DFT results

BiSbO4 (space group P2_1/c, #14) | SevenNet-0 (machine-learned potential) | bulk modulus K 80 GPa
AlB4Sb5 (space group R3m, #160) | PET-MAD-S 1.6 (machine-learned potential) | bulk modulus K 86 GPa
α-SnS (space group Pnma) | r²SCAN+rVV10 | bulk modulus K 33 GPa; vs experiment: bulk modulus 36.6 GPa (synchrotron powder XRD under pressure)
Ru3Ag (space group Cmmm, #65) | MACE-MPA-0 (machine-learned potential) | bulk modulus K 236 GPa
rhombohedral RbGeI3 (space group R3m, #160) | GGA-PBEsol | bulk modulus K 16 GPa
Nb2WMoSi8 (space group Cmm2, #35) | PET-OMAD-S (machine-learned potential) | bulk modulus K 182 GPa
LiAlC2O6 (space group R-3, #148) | MACE-MPA-0 (machine-learned potential) | bulk modulus K 73 GPa
Ni4SiGe3 (space group R3, #146) | MACE-MPA-0 (machine-learned potential) | bulk modulus K 140 GPa
Fe3Au (space group Pm-3m, #221) | WC | bulk modulus K 189 GPa
Ru2CoNiSi8 (space group R3m, #160) | SevenNet-l3i5 (machine-learned potential) | bulk modulus K 161 GPa
B6N5Sb (space group P-62m, #189) | GFN1-xTB (tight binding) | bulk modulus K 129 GPa
Ta3NbP4 (space group Pmm2, #25) | PET-OMat-S (machine-learned potential) | bulk modulus K 196 GPa
Sr3O2S (space group P-3m1, #164) | MACE-MPA-0 (machine-learned potential) | bulk modulus K 65 GPa
antifluorite Mg2C | DFT-LDA | bulk modulus K 103 GPa; vs experiment: bulk modulus 87 GPa (cubic)
Sc2AlN3 (space group Immm, #71) | GGA-PBE | bulk modulus K 208 GPa
rhombohedral GeSe (space group R3m) | DFT-LDA | bulk modulus K 54 GPa; vs experiment: GeSe (Pnma): bulk modulus 37.9 GPa